Computed values

When Al10Sb5PAs4 [P1] is calculated with PET-MAD-S 1.6 (machine-learned potential), the formation energy per atom is -0.4 eV/atom. We ran GGA-PBE on the (100) surface of GaAl3 [P21/m] (13.3 Å film) and found that its avg. NN distance r_NN is 2.824 Å, its z_max − z_min of the slab's atomic positions is 12.36 Å and its min. internuclear distance is 2.814 Å. We ran DFT-LDA on the (11-20) surface of LaNi2Si [R-3m] (8.0 Å film) and found that its specific surface energy is 1.8 J/m2. When Al3InSb3As [R3m] is calculated with MACE-MPA-0 (machine-learned potential), the cell volume per atom is 30 Å³ per atom. When the point defect P_O (site 1 of 2) in GaAlO3 [R32] (1 in every 24 substituted) is calculated with GGA-PBEsol, the substitution energy E_sub is 8.4 eV. We ran r2SCAN+rVV10 on Sn5Si3 [P-43m] (remark: doubtful: it includes the strain energy of another functional's geometry) and found that its formation energy per atom is 0.1 eV/atom. We ran GGA-PBEsol on the point defect S_Cl in AgCl [R-3m] (+2.4% biaxial strain in the (111) plane, 1/16 doping) and found that its a-axis lattice constant is 3.942 Å, its c-axis lattice parameter is 9.073 Å, its avg. dopant–NN distance (6 neighbors) is 2.504 Å and its volumetric strain based on volume per atom is 0.262 %. When a neutral Mg vacancy in spinel MgIn2O4 [Fd-3m] (28-atom cell, from the pure elements) is calculated with GGA-PBEsol, the formation energy E_f is 9.0 eV. When the (1 0 0) facet of N-melilite La2Si3N4O3 (film 7.8 angstroms in thickness) is calculated with MACE-MPA-0+D3(BJ) (machine-learned potential), the specific surface energy is 2.3 J/m2. When HfTiSi4 [Amm2] is calculated with RPBE (remark: doubtful: it includes the strain energy of another functional's geometry), the formation energy per atom is -0.5 eV/atom. When a sheet of ZrS2 [P-3m1] (5 layers) is calculated with HSE06@PBE, the theoretical band gap is 1.8 eV. In experiments on bulk ZrS2 (1T, P-3m1), the band gap is 1.7 eV. When the point defect Ag_Cu in CuCr2Se4 [I4_1/amd] (1 in every 4 substituted) is calculated with MACE-MPA-0 (machine-learned potential), the substitution energy E_sub is 0.4 eV. When Ag2BrCl [P4/mmm] is calculated with GGA-PBE, the mean clamped-ion dielectric constant is 5.439 and the directionally averaged long-wavelength refractive index is 2.332. We ran HSEsol on chalcopyrite CuAlS2 [I-42d] and found that its theoretical minimum direct band gap is 2.919 eV. Measurements on CuAlS2 (I-42d) find a band gap of 3.49 eV (chalcopyrite). When the (1 0 1) facet of YB2C2 [P4/mbm] (film 7.3 angstroms in thickness) is calculated with GGA-PBEsol, the avg. NN distance r_NN is 1.693 Å, the z_max − z_min of the slab's atomic positions is 6.352 Å and the min. internuclear distance is 1.496 Å. We ran GGA-PBE on the point defect Zn_Si^{0} in CdZnSiO4 [I2_12_12_1] (pure-element reservoirs, 28-atom supercell) (remark: doubtful: it includes the strain energy of another functional's geometry) and found that its formation energy E_f is 7.9 eV.